Simulation summary

compound, symmetry, system, functional, remark, result, experiment
monoclinic InGaPAs, No. 8, -, DFT (PBEsol), -, lattice constant a 21.23 Å; lattice constant b 4.076 Å; lattice constant c 7.065 Å; density 5.019 g/cm³; mean distance to the nearest neighbour 2.435 Å; β of the conventional cell 109.4 °, -
RuNiSnSi, Pmn21, -, DFT-LDA, -, calculated band gap 0.00 eV, -
orthorhombic AlB3N4, No. 25, -, PBE+D3(BJ), -, electron effective mass 0.69 m_e, -
trigonal TaNbVN3, No. 156, at 6 GPa, DFT (PBEsol), -, lattice constant a 2.885 Å; lattice constant c 16.05 Å; density 10.54 g/cm³; mean distance to the nearest neighbour 2.127 Å; shortest distance from N to its first shell of neighbours 2.070 Å; longest distance from N to its first shell of neighbours 2.177 Å, -
cubic KH, No. 225, -, r2SCAN meta-GGA, -, calculated smallest direct gap 3.895 eV, -
Heusler MnNi2Sb, No. 225, -, DFT (PBE), -, formation energy -0.13 eV/atom, -
tetragonal Fe6PtNi, No. 123, -, WC, doubtful: it includes the strain energy of another functional's geometry, formation energy 0.00 eV/atom, -
HfVS4, P-3m1, +2% biaxial strain in the (0001) plane, PBE+D3(BJ), doubtful, energy relative to the unstrained cell 7.516 meV/atom, -
L10 TiGa, -, +2.4% biaxial strain in the (001) plane, SCAN, -, "density of states within about 0.2 eV of the Fermi level 0.671 states/eV per atom; mean Fermi velocity 4.544 10⁵ m/s; energy relative to the unstrained cell 10.70 meV/atom; mean in-plane stress, positive in tension 4.585 GPa", -
normal spinel MgGa2O4, -, -, PBEsol+D3(BJ), -, mean electronic relative permittivity 3.711; long-wavelength refractive index (mean over directions) 1.926; birefringence (extraordinary less ordinary index) 0.000, "refractive index = 1.88 (spinel, single crystal, at 600 nm, ellipsometry)"
cubic LaAlO3, Pm-3m, -3% uniaxial strain along [110], WC, doubtful, hole mass (harmonic mean over directions) 0.922 m_e, -
orthorhombic WMo, No. 40, -, DFT (PBEsol), -, density of states within about 0.2 eV of the Fermi level 0.497 states/eV per atom, -
trigonal CdZn3S3Se, No. 156, "+4.5% biaxial strain in the (0001) plane, other dimensions held", DFT (PBEsol), -, calculated smallest direct gap 1.117 eV, -
hexagonal TaNb5C6, No. 174, -, r2SCAN meta-GGA, -, formation energy -0.21 eV/atom, -
monoclinic Sr4ScNbS8, No. 12, -, DFT (PBE), doubtful: the gap is so narrow that the bands may be inverted, hole mass (harmonic mean over directions) 0.472 m_e, -
tetragonal YIn7N8, No. 123, -, PET-OMat-S (machine-learned potential), -, lowest optical phonon at the zone centre (negative if imaginary) 58.23 cm⁻¹, -
δ-NbN, -, -, DFT (PBEsol), -, density 8.463 g/cm³; mean distance to the nearest neighbour 2.189 Å; lattice constant a 4.378 Å; mean distance from the Nb site to its 6 nearest neighbours 2.189 Å, "density = 8.43 g/cm³ (B1 (NaCl)), a = 4.42 Å (rock salt)"
rhombohedral NaBiTiSnO6, No. 146, -2% uniaxial strain along [11-20], DFT (PBEsol), -, lattice constant c 13.95 Å; density 6.752 g/cm³; mean distance to the nearest neighbour 2.042 Å; shortest distance from Sn to its first shell of neighbours 2.020 Å; longest distance from Sn to its first shell of neighbours 2.130 Å; mean transverse strain 0.717 %, -
CuIn5S4Se4, Cmm2, -4.5% uniaxial strain along [010], DFT (PBE), -, volume 26.8 Å³/atom, -
Cd2SeTe, P3m1, -, PET-MAD-S 1.6 (machine-learned potential), -, formation energy -0.65 eV/atom, -
hexagonal CaPbH4, No. 187, -, WC, doubtful: it includes the strain energy of another functional's geometry, formation energy -0.12 eV/atom, -
rhombohedral InAlO3, No. 155, -, PBE0, -, calculated smallest direct gap 4.967 eV, -
rock-salt AgBr, Fm-3m, -, PBE+D3(BJ), -, volume 23.6 Å³/atom, volume = 24.04 Å³/atom (diffraction)
monoclinic PdPt3S3Te, No. 6, -, DFT (PBE), doubtful: it includes the strain energy of another functional's geometry, formation energy -0.31 eV/atom, -
tetragonal Sr2ZrSnO6, No. 123, -, HSE06@PBE, -, calculated band gap 4.45 eV, -
tetragonal Sr2TaSnO6, No. 123, -, DFT (PBE), -, volume 14.3 Å³/atom, -
LiIrAu, Imma, -1.2% uniaxial strain along [100], BLYP, -, calculated band gap 0.00 eV, -
orthorhombic SnSi3Ge4, No. 38, -, DFT (PBE), -, lowest optical phonon at the zone centre (negative if imaginary) 40.64 cm⁻¹, -
orthorhombic GeSiO4, No. 65, at 8 GPa, GW (G0W0@PBE), -, calculated band gap 5.57 eV, -
orthorhombic In4Al2N3As3, No. 25, -3% biaxial strain in the (001) plane, DFT (PBEsol), doubtful, energy relative to the unstrained cell 9.887 meV/atom, -
trigonal CuGaOTe, No. 156, at 1.5 GPa, PBE+U, -, volume 18.7 Å³/atom, -
trigonal SnGeS4, No. 164, -, r²SCAN+rVV10, -, hole mass (harmonic mean over directions) 0.663 m_e, -